Formula & Symmetry & Case & Theory & Remark & Calculated direct band gap [eV] & experimental value \\
\hline
tungstenite (WS2) & P6_3/mmc, hexagonal & two-dimensional structure, number of layers: 5 & PBEsol & - & 1.827 & bulk WS2 (P63/mmc): smallest direct gap 1.97 eV (spectroscopic ellipsometry) \\
AgInS2 & R-3m, rhombohedral & - & PBE & doubtful: the gap is so narrow that the bands may be crossed or inverted & 0.205 & AgInS2 (tetragonal chalcopyrite, I-42d): band gap 1.87 eV \\
BiSbTe3 & C2/m & - & PBE+D3(BJ) & doubtful: the gap is so narrow that the bands may be crossed or inverted & 0.038 & - \\
GeSiO4 & P21212 & (010) surface, 4.7 Å film & PBE & - & 3.572 & - \\
GaAl2As2Sb & P3m1, trigonal & - & HSE06 & - & 0.692 & - \\
half-Heusler LiCdAs & - & (110) facet, 4.5 Å thick & HSE06 & - & 1.667 & - \\
HfZrS4 & P2/m, monoclinic & - & optB88-vdW & - & 0.963 & - \\
Sb2Se3 & Pnma, orthorhombic & two-dimensional structure, 1-layer & HSE06 & - & 1.367 & bulk Sb2Se3 (orthorhombic, Pnma): smallest direct gap 1.17 eV (298 K) \\
Zn3S2Se & Imm2, orthorhombic & (100) facet, 3.9 Å thick & PBE0@PBE & - & 4.596 & - \\
B1 AlN & - & - & HSE06@PBE & - & 7.249 & AlN (F-43m): smallest direct gap 5.93 eV (film, spectroscopic ellipsometry) \\
ZrRuN2 & R-3m & - & HSE03 & - & 1.652 & - \\
B1 YN & - & - & PBE & - & 0.610 & smallest direct gap 1.45 eV (powder, optical absorption edge) \\
Cd2STe & P3m1, trigonal & (11-20) facet, 8.6 Å thick & HSE06 & - & 2.474 & - \\
B2 RbBr & - & (110) facet, 8.6 Å thick & LDA & - & 3.594 & bulk RbBr (rock salt, Fm-3m): band gap 7.2 eV (mostly low-temperature values) \\
ilmenite-type MgGeO3 & - & - & HSEsol & - & 5.778 & MgGeO3 (Pbca): optical gap 5.68 eV (polycrystal, 295 K, diffuse reflectance) \\
TiGeO4 & Pmn2_1, orthorhombic & (100) facet, 4.4 Å thick & HSEsol & - & 2.519 & - \\
CdTe & - & (110) facet, 4.6 Å thick & HSE06@PBE & - & 2.677 & bulk CdTe (sphalerite, F-43m): band gap 1.5 eV (at Γ) \\
rock-salt RbH & Fm-3m, cubic & (001) facet, 11.9 Å thick & HSE06@PBE & - & 4.039 & bulk RbH (Fm-3m): band gap 4.91 eV (powder, optical transmission) \\
LiO4I & I4_1/a, tetragonal & two-dimensional structure, number of layers: 2 & PBE0@PBE & - & 4.769 & - \\
KNaH2 & P4/mmm, tetragonal & (110) facet, 12.8 Å thick & rSCAN & - & 3.312 & - \\
SnGeS2 & Cm, monoclinic & (010) facet, 4.0 Å thick & vdW-DF2 & - & 1.558 & - \\
chalcopyrite CuAlS2 & I-42d, tetragonal & (110) facet, 3.7 Å thick & LDA & - & 2.873 & bulk CuAlS2 (I-42d): band gap 3.5 eV (optical absorption and thermoreflectance) \\
LiC & Immm, orthorhombic & (100) facet, 9.1 Å thick & HSE06@PBE & - & 4.661 & - \\
SnPb3O4 & I4mm & sheet, 3 layers & PBE0@PBE & - & 2.383 & - \\